Simulation summary

formula	symmetry	system	theory	remark	mean atomic volume [A^3/atom]	experiment
AlB3N4	Imm2	-	GFN1-xTB (tight binding)	doubtful: it relaxed to a cell whose proportions differ from the given one's by over 8%	11.5	-
NaAgB2Se4	I422	pressure: 2 GPa	DFT-PBEsol	-	17.5	-
TiSi	Cmmm	-	DFT (LDA)	-	13.8	-
Pb2HfZrO6	I4mm	-	DFT-PBEsol	-	14.2	-
WZ InP	-	-	rSCAN	-	25.6	InP (F-43m): volume = 25.03 Å³/atom (diffraction)
CuNiSeTe	R3m	pressure: 12 GPa	AM05	-	15.5	-
Hf6O	P-31c	-1% (0001) biaxial strain	DFT-r2SCAN	-	19.1	-
Hg3S2Te	P3m1	-	Stillinger-Weber (force field)	-	27.6	-
A-type Y2O3	-	+1% (10-10) biaxial strain	DFT-PBEsol	-	13.4	unstrained Y2O3 (Ia-3): volume = 14.89 Å³/atom (diffraction)
WTe2	Pa-3	-	r2SCAN+rVV10+SOC	-	24.5	-
NbSiC2	P3m1	-	PET-OMat-S (machine-learned potential)	-	12.5	-
KYPb2O6	I-42m	-	DFT-PBEsol	-	14.2	-
TaGe2Sb	R3m	-	DFT-PBEsol	-	20.2	-
Si3GeSn2	Imm2	+1.6% uniaxial strain along [001]	GFN1-xTB (tight binding)	-	25.6	-
NbN	I4_1md	-	PET-OMat-S (machine-learned potential)	-	11.1	NbN (Fm-3m): volume = 10.50 Å³/atom (diffraction)
Ti4VCN4	Immm	+0.8% biaxial strain in the (001) plane	MACE-MPA-0 (machine-learned potential)	-	9.5	-